{"formula": "Tl2W2O7", "sg": "P-1", "xc": "r²SCAN+U+rVV10", "average volume per atom [Å3/atom]": 15.4}
{"formula": "Rb2Ba4Nb11O22", "sg": "I4/mmm", "xc": "DFT-r2SCAN", "average volume per atom [Å3/atom]": 14.0}
{"formula": "Sr₆Ca₃Sn₇Se₁₆", "sg": "Pm-3n", "xc": "r²SCAN+rVV10", "average volume per atom [Å3/atom]": 28.2}
{"formula": "Hf20Nb6N27", "sg": "Fm-3m", "xc": "DFT-r2SCAN", "average volume per atom [Å3/atom]": 11.6}
{"formula": "MnFe3CoAs4", "sg": "Cm", "xc": "DFT-r2SCAN", "average volume per atom [Å3/atom]": 14.8}
{"formula": "Ti₂BN", "sg": "Cmcm", "xc": "DFT-r2SCAN", "average volume per atom [Å3/atom]": 10.1}
{"formula": "Mn3PtB4", "sg": "Pmmm", "xc": "DFT-r2SCAN", "average volume per atom [Å3/atom]": 9.5}
{"formula": "Gd₂Hf₃", "sg": "Cmcm", "xc": "DFT-r2SCAN", "average volume per atom [Å3/atom]": 26.7}
{"formula": "Sr₂₁B₆N₂₀", "sg": "Pm", "xc": "DFT-r2SCAN", "average volume per atom [Å3/atom]": 17.9}
{"formula": "ZrNi₄As₂", "sg": "P4₂/mnm", "xc": "DFT-r2SCAN", "average volume per atom [Å3/atom]": 13.2}
{"formula": "Cu₂CdGeSe₃S", "sg": "Cm", "xc": "DFT-r2SCAN", "average volume per atom [Å3/atom]": 22.2}
{"formula": "orthorhombic WO₂", "xc": "DFT-r2SCAN", "average volume per atom [Å3/atom]": 10.9, "experiment": "WO2 (P21/c): volume = 11.09 Å³/atom (diffraction)"}
{"formula": "V₃Mn₅Si₁₆", "sg": "C2/m", "xc": "DFT-r2SCAN", "average volume per atom [Å3/atom]": 11.7}
{"formula": "ThMnSi", "sg": "Pnma", "xc": "DFT-r2SCAN", "average volume per atom [Å3/atom]": 20.6}
{"formula": "YCoC", "sg": "P42/mmc", "xc": "DFT-r2SCAN", "average volume per atom [Å3/atom]": 15.3}
{"formula": "Ba₂CuWO₆", "sg": "I4/mmm", "xc": "DFT-r2SCAN", "average volume per atom [Å3/atom]": 13.5, "experiment": "Ba2CuWO6 (I4/m): volume = 13.37 Å³/atom (diffraction)"}
{"formula": "Y3Pd20Si6", "sg": "Fm-3m", "xc": "DFT-r2SCAN", "average volume per atom [Å3/atom]": 15.7}
{"formula": "Zr₂₈Ti₈CoIn₈Pb₈C₂₀Bi₃", "sg": "Cm", "xc": "DFT-r2SCAN", "average volume per atom [Å3/atom]": 18.2}
{"formula": "InV₅O₈", "sg": "C2/m", "xc": "DFT-r2SCAN", "average volume per atom [Å3/atom]": 12.8}
{"formula": "KSr₄Ti₂Ta₆Ru₁₆Sn₈", "sg": "I4mm", "xc": "r²SCAN+rVV10", "average volume per atom [Å3/atom]": 20.2}
{"formula": "BeAuF₇", "sg": "P3", "xc": "r²SCAN+rVV10", "average volume per atom [Å3/atom]": 14.2}
{"formula": "LiSr₂SiCl", "sg": "P6₃/mmc", "xc": "r²SCAN+rVV10", "average volume per atom [Å3/atom]": 26.8}
{"formula": "Sc₂ZrCo", "sg": "Pnma", "xc": "DFT-r2SCAN", "average volume per atom [Å3/atom]": 20.1}
{"formula": "Ga₂S₃", "sg": "P-3m1", "case": "no spin", "xc": "r²SCAN+rVV10", "average volume per atom [Å3/atom]": 20.3, "experiment": "Ga2S3 (Cc): volume = 21.34 Å³/atom (294 K, diffraction)"}
{"formula": "Er₈Os₅Ag₃", "sg": "Pm-3m", "xc": "DFT-r2SCAN", "average volume per atom [Å3/atom]": 20.0}
{"formula": "Mg2IrH5", "sg": "P4/nmm", "xc": "HSEsol", "average volume per atom [Å3/atom]": 8.9}
{"formula": "V₅B₁₂", "sg": "R-3m", "xc": "DFT-r2SCAN", "average volume per atom [Å3/atom]": 8.0}
{"formula": "Mg₂SeS", "sg": "I-42d", "xc": "DFT-r2SCAN", "average volume per atom [Å3/atom]": 24.3}
{"formula": "ThAuH", "sg": "Cmcm", "xc": "DFT-r2SCAN", "average volume per atom [Å3/atom]": 18.0}
{"formula": "phenacite-type Li₂MoO₄", "xc": "r²SCAN+U", "average volume per atom [Å3/atom]": 13.4, "experiment": "volume = 13.49 Å³/atom (150 K, diffraction)"}
{"formula": "Li₄C₂₄O₁₅N₄H₂₄Te", "sg": "P1", "xc": "r²SCAN+D4", "average volume per atom [Å3/atom]": 9.9}
{"formula": "Ti₄IrPt₃Ge₄", "sg": "P-43m", "xc": "DFT-r2SCAN", "average volume per atom [Å3/atom]": 17.5}